Computed values

wurtzite InSb (space group P63mc, #186), (11-20) surface, thickness t = 4.6 Å / revTPSS / ionisation energy 5.1 eV [measured: InSb (F-43m): ionisation energy 4.77 eV]
ZrTiSi2 (space group Pmc21, #26) / PET-OMat-S (machine-learned potential) / modulus of rigidity (Hill average) 88.35 GPa / E_VRH 218.9 GPa / Poisson's ratio ν_H in the Hill approximation 0.239
bcc In, (001) surface, thickness t = 7.6 Å / revPBE (remark: doubtful: it includes the strain energy of another functional's geometry) / γ_surf 0.3 J/m2 [measured: In (I4/mmm): mean surface energy 0.674 J/m² (high temperature, near melting point)]
LaB6 (space group Pm-3m, #221), (111) surface, thickness t = 9.5 Å / PBEsol / E_vac − E_F 4.1 eV [measured: work function 2.8 eV (single crystal, (111) face, 300 K, field-emission retarding potential)]
body-centered cubic W / SevenNet-0 (machine-learned potential) / volume 16 A^3/atom [measured: volume 15.85 Å³/atom (diffraction)]
HfSi4C5 (space group I-4), neutral C interstitial, 40-atom cell, from the pure elements / PW91 (remark: doubtful: it includes the strain energy of another functional's geometry) / formation energy 4.8 eV
Li2BiAsO6 (space group R3, #146), neutral bismuth self-interstitial, supercell size: 40 atoms / PBE / largest host-atom relaxation distance 3.176 Å
1T-HfS2 (space group P-3m1, #164), sheet, thickness 1 layer / LAK / ionisation energy 6.8 eV
ZrSn3O8 (space group Immm, #71) / PBEsol / calculated largest eigenvalue gap in the neighborhood of the Fermi level 1.694 eV / calculated occupied-unoccupied gap 1.694 eV
NbWSe2Te2 (space group P-6m2), neutral Nb-on-W antisite, 24-atom cell / rVV10 (remark: doubtful: the average over energy may be far from the value at the Fermi level itself, and can even change the other way) / DOS near E_F (about ±0.4 eV) 0.639 states/eV per atom
LaNi2Ge2 (space group I4/mmm, #139), neutral nickel vacancy defect, supercell size: 25 atoms / r2SCAN (remark: doubtful: the average over energy may be far from the value at the Fermi level itself, and can even change the other way) / DOS near E_F (about ±0.4 eV) 0.708 states/eV per atom
MgAl2S4 (space group Pnma, #62), germanium replacing aluminum (4-fold site), 1 out of 8 / MACE-MPA-0 (machine-learned potential) / energy of substitution 2.5 eV
α-Si3N4, antimony replacing silicon (site 2 of 2), 1 out of 12 / PBE+D3(BJ) (remark: doubtful: it includes the strain energy of another functional's geometry) / energy of substitution 6.7 eV
CdHgTe2 (space group P3m1, #156), (11-20) surface, thickness t = 6.9 Å / PBE+D3(BJ) / ionisation energy 5.2 eV
Al2AsSb (space group R3m, #160) / SevenNet-0 (machine-learned potential) / volume 27 A^3/atom
InTe (space group C2/m, #12), (110) surface, thickness t = 16.6 Å / WC / conduction band minimum below the vacuum level 4.9 eV
In5P2As2Sb (space group I-4m2, #119) / LDA / lowest zone-centre optic mode frequency (negative when imaginary) 33.36 cm^-1
TiSi3C4 (space group P3m1, #156), (11-20) surface, thickness t = 7.8 Å / HSE06 / calculated E_g (direct) 1.634 eV
W2TaMo (space group Ama2, #40) / PET-OMat-S (machine-learned potential) / modulus of rigidity (Hill average) 103.2 GPa / E_VRH 271.6 GPa / max. Γ phonon freq. (computed cell) 234.9 cm^-1 / ΔH_mix relative to WMo (Ama2) and WTa (Ama2) -12.16 meV/atom / Poisson's ratio ν_H in the Hill approximation 0.316 / polycrystalline P-wave velocity 4.912 km/s
ReSnS2Te2 (space group Imm2, #44) / PBEsol / length of lattice vector a 6.843 Å / b-axis length 8.483 Å / c 11.27 Å
PtNiSi2 (space group Pmc21, #26), (010) surface, thickness t = 17.6 Å / LDA / DOS near E_F (about ±0.2 eV) 0.442 states/eV per atom
MoS2, sheet / PW91 / calculated largest eigenvalue gap in the neighborhood of the Fermi level 1.874 eV / calculated occupied-unoccupied gap 1.874 eV
Cd2P3Cl (space group C2/c), (001) surface, 15.1 Å film / PBE / E_vac − E_F 5.1 eV
Ni2GeSi (space group Pmm2, #25), (110) surface, thickness t = 9.0 Å / PBE / E_vac − E_F 4.5 eV